DFT results

## MgSnP2 in I-42d
DFT (PBE) results
remark: doubtful
static dielectric constant: 12.0

## copper aluminum oxide in P6₃/mmc, No. 194, keeping the CuGaO₂ lattice
DFT (PBEsol) results
static dielectric constant: 10.1
experimental value: unstrained CuAlO2 (R-3m): static permittivity = 9.3 (single crystal, in the basal plane, infrared reflectance and fringe fit)

## rutile germanium dioxide in P4₂/mnm, No. 136
r2SCAN meta-GGA results
static dielectric constant: 13.0
experimental value: static permittivity = 14.5 (single crystal, in the basal plane, infrared reflectance)

## tetragonal perovskite lead titanate, -0.8% axial strain in the [001] direction
DFT (PBE) results
static dielectric constant: 34.0
experimental value: unstrained PbTiO3 (perovskite, P4mm): static permittivity = 200 (approximate value)

## defect chalcopyrite zinc indium selenide, (001)-plane biaxial strain: +1.5%
DFT (PBEsol) results
remark: doubtful
static dielectric constant: 11.6

## yttrium lutetium oxide (YLuO₃) in P3m1, No. 156, (0001) biaxial strain, ε∥ = +3%, ε⊥ = 0
DFT (PBE) results
static dielectric constant: 32.9

## HfSiO4 in F-43m, +2% biaxial strain in the (111) plane, other dimensions held
DFT (PBE) results
static dielectric constant: 4.0
experimental value: unstrained HfSiO4 (I41/amd): static permittivity = 9.71 (powder, LCR meter at 1 MHz)

## HfO2 in P42/nmc
DFT (PBE) results
static dielectric constant: 130.2
experimental value: HfO2 (phase not stated): static permittivity = 25 (bulk value)

## ordered Hf₀.₅Zr₀.₅S₂ in P2/m, No. 10, +4.5% shear deformation between [010] and [100]
PBE+D3(BJ) results
remark: doubtful
static dielectric constant: 34.3

## magnesium cadmium zinc oxide (Mg₂CdZnO₄) in P4mm, No. 99
DFT (PBE) results
static dielectric constant: 24.9

## YSi₂TaO₈ in I4̄m2, No. 119, +3% shear deformation between [001] and [110]
DFT (PBEsol) results
static dielectric constant: 12.6

## monoclinic KO₃Cl, +2.25% shear deformation between [100] and [010]
RPBE results
static dielectric constant: 6.9
experimental value: unstrained KO3Cl (P21/m): static permittivity = 5.1 (298 K, at 60 MHz)